Formula & Symmetry & Case & measured & Functional & Remark & Result \\
\hline
rhombohedral Fe$_2$O$_3$ (diiron trioxide) & R$\bar{3}$c & - & volume 10.04 Å³/atom (diffraction) & SevenNet-0 (machine-learned potential) & - & volume 10.7 Å³/atom \\
monoclinic Cd$_6$SSe$_2$Te$_3$ & Cm & - & - & PET-OMAD-S (machine-learned potential) & - & formation energy -0.46 eV/atom \\
monoclinic InAlO$_3$ (001) & C2/m & 11.7 Å film & - & PBE+D3(BJ) & - & ionization energy 6.55 eV \\
tetragonal CuAl$_3$ (110) & P4/mmm & 3.9 Å film & - & GGA-PBEsol & - & mean distance to the nearest neighbour 2.608 Å; distance between the film's outermost nuclei 2.111 Å; shortest distance between two atoms 2.535 Å \\
monoclinic ordered Zr$_{0.5}$Ti$_{0.5}$N (100) & C2/m & 6.7 Å film & - & PET-MAD-S 1.6 (machine-learned potential) & - & surface energy 1.35 J/m2 \\
orthorhombic ordered In$_{0.8}$Ga$_{0.2}$As (100) & Imm2 & 8.6 Å film & - & HSE06+D3(BJ)-ATM & - & ionization energy 5.33 eV \\
monoclinic AlBN$_2$ & Cm & neutral B vacancy (site 1 of 3), 36-atom cell & - & LDA & doubtful: the moment doesn't fit the electron count, so bands are partly filled on this k-mesh & net spin moment of the cell 1.705 μB; largest spin moment on one atom 0.572 μB \\
tetragonal Ni$_3$Fe & I4/mmm & - & - & GGA-PBEsol & - & lattice constant a 3.485 Å; lattice constant c 6.973 Å \\
BaSi & - & (100) film, about 8 Å thick & - & GGA-PBE & - & work function 3.09 eV \\
hafnon (hafnium(IV) silicate) & - & (110) slab, 9.3 Å film & - & HSE06@PBE & - & theoretical smallest direct gap 6.320 eV \\
orthorhombic AlF$_3$ (aluminium trifluoride) & Cmcm & Sn substituting for Al (site 1 of 2), 1 in 6 & - & GGA-PBE & - & substitution energy 6.29 eV \\
orthorhombic ordered W$_{0.5}$Mo$_{0.5}$GeSi (010) & Amm2 & 7.0 Å film & - & GGA-PBE & - & mean distance to the nearest neighbour 2.558 Å; distance between the film's outermost nuclei 5.035 Å; shortest distance between two atoms 2.515 Å \\